First-principles data

When BeTe (space group F-43m, #216) is calculated with DFT-PBEsol, the unit-cell parameter a is 5.623 angstrom. Experimentally, BeTe (F-43m) has a = 5.626 Å (sphalerite, 298 K).
We ran DFT-PBE on PtPb (space group P63/mmc) and found that its unit-cell parameter a is 4.389 angstrom and its c lattice constant is 5.554 angstrom. When it is measured, a = 4.258, c = 5.467 Å (anti-NiAs type, 298 K).
We ran optB86b-vdW on half-Heusler CoSbTi and found that its unit-cell parameter a is 5.852 angstrom. When it is measured, a = 5.883 Å (C1b half-Heusler, X-ray powder diffraction).
We ran BLYP on Ba2ZnV2O8 (space group P21/c) and found that its unit-cell parameter a is 8.310 angstrom, its unit-cell edge length b is 16.675 angstrom, its c lattice constant is 6.214 angstrom and its ∠(a, c) is 90.17 deg.
We ran PBE0 on Ge₃NiY (space group Cmmm, #65) and found that its unit-cell parameter a is 4.047 angstrom, its unit-cell edge length b is 21.514 angstrom and its c lattice constant is 4.070 angstrom. In experiments on it, a = 4.06, b = 21.529, c = 4.063 Å (SmNiGe3-type orthorhombic, powder XRD, on the paper's own axes).
We ran DFT-HSE06 on NaCl-type SeSr and found that its unit-cell parameter a is 6.272 angstrom. In experiments on it, a = 6.236 Å (powder, X-ray diffraction).
When As₂K₃S₈Sm (space group C2/c, #15) is calculated with rVV10, the unit-cell parameter a is 10.402 angstrom, the unit-cell edge length b is 18.738 angstrom, the c lattice constant is 8.751 angstrom and the ∠(a, c) is 116.02 deg.
When hcp Zn (space group P63/mmc) is calculated with BEEF-vdW, the unit-cell parameter a is 2.646 angstrom and the c lattice constant is 5.292 angstrom. As measured, Zn (P63/mmc) has a = 2.66, c = 4.94 Å (hcp, 298 K).
We ran optB86b-vdW on rutile F₂Zn (space group P4₂/mnm, #136) and found that its unit-cell parameter a is 4.739 angstrom and its c lattice constant is 3.157 angstrom. As measured, F2Zn (P42/mnm) has a = 4.703, c = 3.134 Å (rutile).
We ran HSEsol on CaMn2O4 (space group Pbcm) and found that its unit-cell parameter a is 3.128 angstrom, its unit-cell edge length b is 9.870 angstrom and its c lattice constant is 9.581 angstrom. Experimentally, CaMn2O4 (Pbcm) has a = 3.158, b = 9.992, c = 9.674 Å (orthorhombic postspinel, 300 K, Pbcm setting, powder XRD, on the paper's own axes).
We ran DFT-r2SCAN on K3Cu3Th2S7 (space group Cmcm) and found that its unit-cell parameter a is 4.057 angstrom, its unit-cell edge length b is 14.172 angstrom and its c lattice constant is 24.698 angstrom.
We ran SCAN on hexagonal Br₃La and found that its unit-cell parameter a is 8.041 angstrom and its c lattice constant is 4.510 angstrom. Measurements on Br3La (P63/m) find a = 7.97, c = 4.51 Å (Y(OH)3 type).
We ran rev-vdW-DF2 on B₃Ba₅FO₉ (space group Pnma, #62) and found that its unit-cell parameter a is 7.593 angstrom, its unit-cell edge length b is 14.784 angstrom and its c lattice constant is 10.302 angstrom. Experiment gives it a = 7.608, b = 14.83, c = 10.287 Å (293 K, diffraction, on the paper's own axes).
When B₈Na₂O₁₃ (space group P2₁/c, #14) is calculated with PBE0, the unit-cell parameter a is 8.541 angstrom, the unit-cell edge length b is 17.915 angstrom, the c lattice constant is 6.561 angstrom and the ∠(a, c) is 94.51 deg.
We ran vdW-DF-cx on rhombohedral F₃Ga and found that its unit-cell parameter a is 4.931 angstrom and its c lattice constant is 13.230 angstrom. Experimentally, F3Ga (R-3c) has a = 5.012, c = 12.99 Å (293 K, diffraction).
When Ag₂I₃O₁₁V (space group Pbca, #61) is calculated with revPBE+D3, the unit-cell parameter a is 7.134 angstrom, the unit-cell edge length b is 35.163 angstrom and the c lattice constant is 7.785 angstrom.